Computed values

| Formula | Symmetry | Case | Functional | Remark | Result | measured |
|---|---|---|---|---|---|---|
| Mo4Se5S3 | Cm | sheet, 2 layers | r2SCAN+D3(BJ) | - | cleavage energy 0.44 J/m² | - |
| ZrPtSe2Te2 | Pm | sheet, 2 layers | LDA | doubtful | work function 5.07 eV | - |
| Sn3SSe3Te2 | - | 2D sheet | r²SCAN | - | calculated widest gap near the Fermi level 0.263 eV; calculated gap between filled and empty levels 0.263 eV | - |
| Pt5InPb | P4/mmm | neutral Pb vacancy, 28-atom cell, from the pure elements | r²SCAN | doubtful: it includes the strain energy of another functional's geometry | formation energy 3.90 eV | - |
| Sn2Se3S | - | vanadium substituting for Sn (next to 6 Se) in a sheet, 1 in 12 | PBEsol | doubtful: it includes the strain energy of another functional's geometry | substitution energy -0.14 eV | - |
| YAlSi | Cmcm | neutral Al-on-Y antisite, 36-atom cell | PBEsol | - | density of states within about 0.4 eV of the Fermi level 0.346 states/eV per atom | - |
| Zn4S2SeTe | Pm | neutral S-on-Se antisite, 32-atom cell, from the pure elements | LDA | doubtful: it includes the strain energy of another functional's geometry | formation energy -0.40 eV | - |
| YSc5In2N8 | R3m, no. 160 | S substituting for N (SN) (site 7 of 8), 1 in 24 | optB88-vdW | - | calculated widest gap near the Fermi level 0.668 eV; calculated gap between filled and empty levels 0.000 eV | - |
| trigonal Te | P3221 | I substituting for Te, 1 in 27 | r²SCAN | - | calculated gap between filled and empty levels 0.000 eV | - |
| Ta2AsP | Imm2, no. 44 | - | PET-OMat-S (machine-learned potential) | - | formation energy -0.72 eV per atom | - |
| Cs5RbCl6 (10-10) | P-3m1, no. 164 | 4.2 Å film | HSE06@PBE | - | ionization potential 5.92 eV | - |
| zinc-blende CdSe | F-43m | - | Stillinger-Weber (force field) | - | volume 27.7 Å³ per atom | CdSe (P63mc): volume = 28.05 Å³/atom (diffraction) |